## BaIn2Po4 (I422)
the RPA on the volume (on PBEsol's orbitals) results
volume by the RPA: 38.86 Å³ per atom

## Na₂MgSiO₄ (Pc)
the RPA on the volume (on PBEsol's orbitals) results
volume by the RPA: 12.71 Å³ per atom
expt.: volume 12.65 Å³/atom (diffraction)

## yttrium magnesium fluoride Y₂MgF₈ (C2/m)
the RPA on the volume (on PBEsol's orbitals) results
volume by the RPA: 13.11 Å³ per atom

## Ba₄BiAsO (I4mm)
the RPA on the volume (on PBEsol's orbitals) results
volume by the RPA: 35.02 Å³ per atom

## liberite (Li₂BeSiO₄)
the RPA on the volume (on PBEsol's orbitals) results
volume by the RPA: 8.84 Å³ per atom
expt.: volume 8.88 Å³/atom (diffraction)

## KInAt₄ (I222)
the RPA on the volume (on PBEsol's orbitals) results
volume by the RPA: 48.05 Å³ per atom

## CdZnTe2 (P-4m2)
the RPA on the volume (on PBEsol's orbitals) results
volume by the RPA: 31.25 Å³ per atom

## rubidium scandium indium bromide Rb₂ScInBr₆ (Fm3̄m)
the RPA on the volume (on PBEsol's orbitals) results
volume by the RPA: 37.25 Å³ per atom

## zinc-blende MgSe
the RPA on the volume (on PBEsol's orbitals) results
volume by the RPA: 26.09 Å³ per atom

## BaPo (Fm3̄m)
the RPA on the volume (on PBEsol's orbitals) results
volume by the RPA: 44.78 Å³ per atom

## strontium lanthanum technetium nitride SrLaTcN₄ (P2₁)
the RPA on the volume (on PBEsol's orbitals) results
volume by the RPA: 17.14 Å³ per atom

## chalcopyrite CdSiAs₂ (I4̄2d)
the RPA on the volume (on PBEsol's orbitals) results
volume by the RPA: 24.04 Å³ per atom

## Mg₂NCl (P3m1)
the RPA on the volume (on PBEsol's orbitals) results
volume by the RPA: 14.20 Å³ per atom

## Rb2AgNbS4 (Fddd)
the RPA on the volume (on PBEsol's orbitals) results
volume by the RPA: 28.98 Å³ per atom
expt.: volume 29.60 Å³/atom (diffraction)

## CsBr₂F (P4/mmm)
the RPA on the volume (on PBEsol's orbitals) results
volume by the RPA: 32.57 Å³ per atom

## Mg3PoSe2 (Cmc21)
the RPA on the volume (on PBEsol's orbitals) results
volume by the RPA: 28.95 Å³ per atom

## Na₂Si₃TeO₁₀ (P1̄)
the RPA on the volume (on PBEsol's orbitals) results
volume by the RPA: 10.57 Å³ per atom

## Na₃BS₃ (C2/c)
the RPA on the volume (on PBEsol's orbitals) results
volume by the RPA: 20.40 Å³ per atom
expt.: volume 20.90 Å³/atom (diffraction)

## cesium tin sulfide Cs₄Sn₂S₅ (Cm)
the RPA on the volume (on PBEsol's orbitals) results
volume by the RPA: 38.00 Å³ per atom

## radium aluminum telluride RaAl₂Te₄ (Cccm)
the RPA on the volume (on PBEsol's orbitals) results
volume by the RPA: 36.58 Å³ per atom

## MgSO₃·5H₂O (P1)
the RPA on the volume (on PBEsol's orbitals) results
volume by the RPA: 8.85 Å³ per atom

## Li₆Si₂O₇ (P4̄2₁m)
the RPA on the volume (on PBEsol's orbitals) results
volume by the RPA: 9.63 Å³ per atom
expt.: volume 9.68 Å³/atom (diffraction)